Calculated properties

tetragonal HgTl3Bi intermetallic (I4mm) was studied in r2SCAN+rVV10, Reuss's bound at 300 K, where its Reuss bulk modulus K_R at 300 K (r2SCAN) equals 31 GPa. cubic Mg3Ni20P6 (magnesium nickel phosphide) (Fm-3m) was studied in r2SCAN, Reuss's bound at 300 K, where its Reuss bulk modulus K_R at 300 K (r2SCAN) equals 177.8 GPa. Within r2SCAN, Reuss's bound at 300 K, hexagonal TmCo3B2 (thulium cobalt boride) (P6/mmm) is found to have a Reuss bulk modulus K_R at 300 K (r2SCAN) of 206.9 GPa. Within r2SCAN, Reuss's bound at 300 K, cubic Y3Au3Sb4 (yttrium gold antimonide) (I-43d) is found to have a Reuss bulk modulus K_R at 300 K (r2SCAN) of 82 GPa. Within r2SCAN, Reuss's bound at 300 K, LaB2C2 (I4/mcm) is found to have a Reuss bulk modulus K_R at 300 K (r2SCAN) of 150 GPa. Ca2Ir3Al9 (Cmcm) was studied in r2SCAN, Reuss's bound at 300 K, where its Reuss bulk modulus K_R at 300 K (r2SCAN) equals 113.9 GPa. Within r2SCAN, Reuss's bound at 300 K, zircon-type LuPO4 (I41/amd) is found to have a Reuss bulk modulus K_R at 300 K (r2SCAN) of 151.7 GPa. Experimentally, it has a bulk modulus of 184 GPa (powder, high-pressure X-ray diffraction). trigonal Ti2BC (P-3m1) was studied in r2SCAN, Reuss's bound at 300 K, where its Reuss bulk modulus K_R at 300 K (r2SCAN) equals 178 GPa. Within r2SCAN, Reuss's bound at 300 K, columbite-type ZnV2O6 is found to have a Reuss bulk modulus K_R at 300 K (r2SCAN) of 147.3 GPa. Experiment gives ZnV2O6 (monoclinic ambient phase, C2/m) a bulk modulus of 129 GPa (300 K, high-pressure synchrotron powder XRD). Within r2SCAN, Reuss's bound at 300 K, orthorhombic CsCu5S3 is found to have a Reuss bulk modulus K_R at 300 K (r2SCAN) of 32.9 GPa. Within r2SCAN, Reuss's bound at 300 K, orthorhombic Mg3Ni2AuH3 (magnesium nickel gold hydride) (Pmmm) is found to have a Reuss bulk modulus K_R at 300 K (r2SCAN) of 84 GPa. tetragonal BaAu4Cd2 intermetallic (I4/mmm) was studied in r2SCAN, Reuss's bound at 300 K, where its Reuss bulk modulus K_R at 300 K (r2SCAN) equals 69.4 GPa.